DFT results

Ru2Ni4AlGe5 in I4/mmm, no. 139 by r²SCAN => calculated electronic band gap 0.0 eV
BeMg3SeTe2S in Cm by PBEsol0 => calculated electronic band gap 2.9 eV
HfSe3 in P21/m, +1.5% uniaxial strain along [010] by HISS => calculated electronic band gap 1.4 eV [expt.: unstrained HfSe3 (P21/m): band gap = 1.02 eV]
InAl2NP2 in Imm2, no. 44, biaxial ε_∥ = -1.5%, (001) plane by HSE06 => calculated electronic band gap 1.7 eV
Cu3TaSe2Te2 in Cmm2 by HSE06 => calculated electronic band gap 1.9 eV
Ca3MgO in Pm-3m, no. 221 by HSE06 => calculated electronic band gap 0.0 eV
YNiHgGe2 in I-4m2, no. 119, fixed YNiHgSi2 cell by HISS => calculated electronic band gap 0.0 eV
GeBiTe3 in R-3, no. 148, uniaxial [1-100] strain of +1.5% by HSE06+D3(BJ) => calculated electronic band gap 0.6 eV
KLi2AcAs2 in C2/m, no. 12 by PBEsol => calculated electronic band gap 1.0 eV
LaLuP2 in R-3m by LAK => calculated electronic band gap 0.0 eV
Ta3W in P4/mmm, no. 123 by HSE06 => calculated electronic band gap 0.0 eV
PtSn in P2_13, no. 198, fixed RhSn cell by HISS => calculated electronic band gap 0.0 eV [expt.: unstrained PtSn (B8_1, P63/mmc): band gap = 0 eV (a metal, no gap)]